Calculated properties

Q: What does GGA-PBEsol give for tetragonal Ir$_{3}$Pb$_{2}$Al in P4/mmm, #123 (using the Ir$_{3}$Ga$_{2}$Al cell parameters) (remark: without LO-TO splitting)?
A: The top zone-centre optical mode is 408 1/cm.

Task: estimate the r²SCAN result for orthorhombic SrRuO$_{3}$ in Imma, #74 (remark: without LO-TO splitting).
Answer: top zone-centre optical mode 638 1/cm

Task: estimate the GGA-PBEsol result for trigonal Sr$_{3}$Ga$_{3}$Ge$_{2}$SbO$_{14}$ in P321, #150 (remark: without LO-TO splitting).
Answer: top zone-centre optical mode 802 1/cm

Q: What does vdW-DF3-opt1 give for NaClF6 in R-3 (remark: without LO-TO splitting)?
A: The top zone-centre optical mode is 570 1/cm.

Q: What does r²SCAN give for K2AgIrCl6 in P-3m1 (+1% uniaxial strain along [1-100], other dimensions held) (remark: without LO-TO splitting)?
A: The top zone-centre optical mode is 317 1/cm.

Task: estimate the GGA-PBEsol result for CuGePSe in R3m (on the lattice of CuGePS) (remark: without LO-TO splitting).
Answer: top zone-centre optical mode 413 1/cm

Q: What does PET-MAD-S 1.6 (machine-learned potential) give for cubic W$_{2}$ZnS$_{4}$ in Fd$\bar{3}$m, #227 (remark: without LO-TO splitting)?
A: The top zone-centre optical mode is 463 1/cm.

Q: What does GGA-PBEsol give for V8Au in I4/mmm (-2% biaxial strain in the (001) plane) (remark: without LO-TO splitting)?
A: The top zone-centre optical mode is 350 1/cm.

Task: estimate the MACE-MPA-0 (machine-learned potential) result for monoclinic CaCu$_{2}$Sn$_{2}$ in C2/m, #12 (-1.5% strain along the [001] axis, no transverse cell relaxation) (remark: without LO-TO splitting).
Answer: top zone-centre optical mode 203 1/cm

Q: What does SevenNet-l3i5 (machine-learned potential) give for orthorhombic RbNbSe$_{3}$ in Cmc2$_{1}$, #36 (+2% biaxial (001) strain at constant perpendicular cell length) (remark: without LO-TO splitting)?
A: The top zone-centre optical mode is 295 1/cm.

Task: estimate the SevenNet-0 (machine-learned potential) result for tetragonal RbLiH$_{2}$Cl$_{4}$ in I422, #97 (remark: without LO-TO splitting).
Answer: top zone-centre optical mode 854 1/cm

Q: What does rVV10 give for orthorhombic I$_{3}$F in Cmc2$_{1}$, #36 (remark: without LO-TO splitting)?
A: The top zone-centre optical mode is 334 1/cm.

Task: estimate the PET-OMAD-S (machine-learned potential) result for Y2Se3 in P21/m (remark: without LO-TO splitting).
Answer: top zone-centre optical mode 227 1/cm

Q: What does GGA-PBEsol give for orthorhombic Ba$_{2}$MgInZn$_{2}$Ga$_{4}$ in C222, #21 ((001) in-plane biaxial strain of -1%) (remark: without LO-TO splitting)?
A: The top zone-centre optical mode is 247 1/cm.

Task: estimate the SevenNet-0 (machine-learned potential) result for hexagonal BaCuSn in P$\bar{6}$m2, #187 (remark: without LO-TO splitting).
Answer: top zone-centre optical mode 145 1/cm

Q: What does HSE give for CdRu2Al3 in P4/mmm (remark: without LO-TO splitting)?
A: The top zone-centre optical mode is 429 1/cm.

Task: estimate the GGA-PBEsol result for trigonal Al$_{3}$Ga$_{3}$P$_{4}$As$_{2}$ in P3m1, #156 (remark: without LO-TO splitting).
Answer: top zone-centre optical mode 450 1/cm

Q: What does GFN1-xTB (tight binding) give for tetragonal In$_{3}$P$_{2}$As in I$\bar{4}$m2, #119 (remark: without LO-TO splitting)?
A: The top zone-centre optical mode is 339 1/cm.

Task: estimate the r2SCAN+rVV10 result for trigonal TiSnTaSe$_{6}$ in P3m1, #156 (remark: without LO-TO splitting).
Answer: top zone-centre optical mode 299 1/cm

Task: estimate the PET-MAD-S 1.6 (machine-learned potential) result for monoclinic CdZn$_{3}$Se$_{2}$Te$_{2}$ in Pm, #6 (-3.6% biaxial (010) strain at constant perpendicular cell length) (remark: without LO-TO splitting).
Answer: top zone-centre optical mode 237 1/cm

Q: What does BEEF-vdW give for MgHg6Te7 in R3m (remark: without LO-TO splitting)?
A: The top zone-centre optical mode is 247 1/cm.

Q: What does HSE give for AlB2-type ZrB$_{2}$ in P6/mmm, #191 (-2.4% [1$\bar{1}$00] uniaxial strain) (remark: without LO-TO splitting)?
A: The top zone-centre optical mode is 877 1/cm.

Q: What does HSE give for cubic TiAl$_{3}$ ((001) in-plane biaxial strain of +1%) (remark: without LO-TO splitting)?
A: The top zone-centre optical mode is 349 1/cm.

Q: What does GGA-PBEsol give for cubic HfNb$_{3}$C$_{4}$ in Pm$\bar{3}$m, #221 (remark: without LO-TO splitting)?
A: The top zone-centre optical mode is 652 1/cm.

Q: What does PET-MAD-S 1.6 (machine-learned potential) give for rhombohedral Mg$_{2}$Cd$_{5}$STe$_{6}$ in R3m, #160 ((0001) in-plane biaxial strain of +1.2%) (remark: without LO-TO splitting)?
A: The top zone-centre optical mode is 356 1/cm.

Q: What does PET-OMAD-S (machine-learned potential) give for InGaPAs in P3m1 (-1.6% biaxial strain in the (10-10) plane) (remark: without LO-TO splitting)?
A: The top zone-centre optical mode is 359 1/cm.

Task: estimate the rVV10 result for monoclinic Hg$_{3}$As$_{2}$I$_{2}$ in C2/m, #12 (at 1 GPa) (remark: without LO-TO splitting).
Answer: top zone-centre optical mode 212 1/cm

Q: What does r²SCAN give for monoclinic Mg$_{6}$SSe$_{2}$Te$_{3}$ in Pm, #6 ((100) in-plane biaxial strain of +2.4%) (remark: without LO-TO splitting)?
A: The top zone-centre optical mode is 317 1/cm.

Task: estimate the GGA-PBEsol result for tetragonal ZrVSb in I4/mmm, #139 (remark: without LO-TO splitting).
Answer: top zone-centre optical mode 292 1/cm

Q: What does r²SCAN give for rhombohedral KIrF$_{6}$ in R$\bar{3}$m, #166 (remark: without LO-TO splitting)?
A: The top zone-centre optical mode is 665 1/cm.

Measurements on RbBrF6 (R-3) find a highest zone-centre phonon of 564 cm⁻¹ (powder, Raman spectroscopy at room temperature).
Q: What does PET-OMat-S (machine-learned potential) give for rhombohedral RbBrF$_{6}$ in R$\bar{3}$m, #166 (remark: without LO-TO splitting)?
A: The top zone-centre optical mode is 538 1/cm.

Q: What does LDA give for AlS in P63/mmc (at 6 GPa) (remark: without LO-TO splitting)?
A: The top zone-centre optical mode is 532 1/cm.